r²SCAN predicts that K$_{4}$B$_{10}$O$_{15}$(OH)$_{4}$ (C2/c, no. 15) has an E$_{form}$ of -2.35 eV per atom.

r2SCAN+rVV10 predicts that CsGa$_{3}$I$_{8}$ (C2/m, no. 12) has an E$_{form}$ of -0.71 eV per atom.

r²SCAN gives CaMg6Zn2 (P4/mmm) an E$_{form}$ of -0.10 eV per atom.

r2SCAN+U+rVV10 gives CuSiF$_{6}$·4H$_{2}$O (P2$_{1}$/c, no. 14) an E$_{form}$ of -1.85 eV per atom.

r²SCAN gives Mg2AgAu4In (R-3m) an E$_{form}$ of -0.39 eV per atom.

r²SCAN predicts that Cr$_{3}$S$_{4}$ (P6$_{3}$/m, no. 176) has an E$_{form}$ of -0.96 eV per atom. In experiments on Cr3S4 (brezinaite, C2/m), the formation enthalpy is -599.2 kJ/mol (298.15 K).

r²SCAN gives Zr$_{5}$Pt (Cmmm, no. 65) an E$_{form}$ of -0.33 eV per atom.

r2SCAN+rVV10 gives AgHgBr$_{4}$ (C2/m, no. 12) an E$_{form}$ of -0.39 eV per atom.

r²SCAN gives LiHo$_{4}$Ge$_{4}$ (Pnma, no. 62) an E$_{form}$ of -0.94 eV per atom.

r²SCAN gives ZrTiZn4 (Pmmm) an E$_{form}$ of -0.27 eV per atom.

r²SCAN gives Sr$_{2}$Zn$_{5}$Ga (Cmcm, no. 63) an E$_{form}$ of -0.28 eV per atom.

r²SCAN predicts that Ti$_{4}$PdIn$_{5}$ (P4/mmm, no. 123) has an E$_{form}$ of -0.32 eV per atom.

r²SCAN gives Rh$_{6}$Zn$_{5}$P (Immm, no. 71) an E$_{form}$ of -0.55 eV per atom.

r²SCAN gives Ni3Au2Ga8 (Cmmm) an E$_{form}$ of -0.27 eV per atom.

r2SCAN+U gives RbMn(NO$_{2}$)$_{3}$ (R3, no. 146) an E$_{form}$ of -0.87 eV per atom.

r²SCAN predicts that Ti$_{5}$ZnAl$_{3}$ (P6$_{3}$/mcm, no. 193) has an E$_{form}$ of -0.34 eV per atom.

r²SCAN gives Sc$_{4}$Cu$_{3}$Ag (P4/mmm, no. 123) an E$_{form}$ of -0.27 eV per atom.

r²SCAN gives ZrSiP$_{2}$ (Pm, no. 6) an E$_{form}$ of -0.84 eV per atom.

r2SCAN+U gives PbCrNbO$_{6}$ (P-31c, no. 163) an E$_{form}$ of -2.16 eV per atom.

r²SCAN predicts that YAgSeS (Cmm2, no. 35) has an E$_{form}$ of -1.49 eV per atom.

r²SCAN predicts that ScTiRu$_{2}$ (P4/mmm, no. 123) has an E$_{form}$ of -0.72 eV per atom.

r²SCAN predicts that Ca$_{2}$ZnHfS$_{5}$ (Cmc2$_{1}$, no. 36) has an E$_{form}$ of -1.86 eV per atom.

r²SCAN predicts that YIr6Ge4 (P-6m2) has an E$_{form}$ of -0.54 eV per atom.

r²SCAN predicts that MgPd$_{6}$In (P-6m2, no. 187) has an E$_{form}$ of -0.46 eV per atom.

r²SCAN predicts that anticotunnite Li$_{2}$S has an E$_{form}$ of -1.45 eV per atom. Experiment gives Li2S (Fm-3m) a formation enthalpy of -441.4 kJ/mol (298 K).

r2SCAN+rVV10 gives Y$_{8}$GeBi$_{3}$Te$_{4}$ (R-3m, no. 166) an E$_{form}$ of -1.39 eV per atom.

r²SCAN predicts that YIrSn (P-62m, no. 189) has an E$_{form}$ of -0.91 eV per atom.

r2SCAN+rVV10 gives CsPuSeS (R3m, no. 160) an E$_{form}$ of -1.87 eV per atom.

r²SCAN gives NiAu$_{4}$Sn$_{10}$ (R-3m, no. 166) an E$_{form}$ of -0.04 eV per atom.

r²SCAN gives MnPd$_{6}$Au (P4/mmm, no. 123) an E$_{form}$ of -0.22 eV per atom.

r²SCAN gives NaCu$_{3}$TiS$_{4}$ (P-43m, no. 215) an E$_{form}$ of -0.94 eV per atom.

r²SCAN gives BaSrPt2Ga4 (Amm2) an E$_{form}$ of -0.79 eV per atom.